Computed values

r²SCAN predicts that Th3Sb2Te (P4/mmm) has a ΔHf of -1.05 eV per atom.
r²SCAN gives Al3BS6 (Cm) a ΔHf of -0.96 eV per atom.
r2SCAN+rVV10 gives BiSrBa (I4/mmm) a ΔHf of -1.02 eV per atom.
PBEsol predicts that AlGaPd2 (Fm-3m) has a ΔHf of -0.74 eV per atom.
r2SCAN+rVV10 gives LaNaS2 (R-3m) a ΔHf of -2.13 eV per atom.
r2SCAN+rVV10 predicts that Tc4C (P-3m1) has a ΔHf of 0.12 eV per atom.
r²SCAN gives Te6O11Cl2 (P21) a ΔHf of -1.00 eV per atom.
r²SCAN predicts that PbCaSr2O4 (Fmm2) has a ΔHf of -2.56 eV per atom.
Experimentally, ZnLiN (F-43m) has a formation enthalpy of -137 kJ/mol (powder, high-temperature oxide melt drop solution calorimetry). HSE06 gives half-Heusler ZnLiN a ΔHf of -0.30 eV per atom.
r2SCAN+rVV10 gives PtYI (R-3m) a ΔHf of -1.25 eV per atom.
r2SCAN+rVV10 gives K2NaB3F12 (P21) a ΔHf of -3.22 eV per atom.
Experimentally, CdO2H2 (P-3m1) has a formation enthalpy of -560.7 kJ/mol (298.15 K, precipitated). r2SCAN+rVV10 gives CdO2H2 (Cm) a ΔHf of -1.19 eV per atom.
r²SCAN predicts that PtMgNa (F-43m) has a ΔHf of -0.22 eV per atom.
r²SCAN gives β-NaFeO2-type GaLiS2 a ΔHf of -1.19 eV per atom.
r2SCAN+rVV10 predicts that Cu2NaSe2 (C2/m) has a ΔHf of -0.49 eV per atom.
r²SCAN predicts that InBa2O3Cl (P4/nmm) has a ΔHf of -2.59 eV per atom.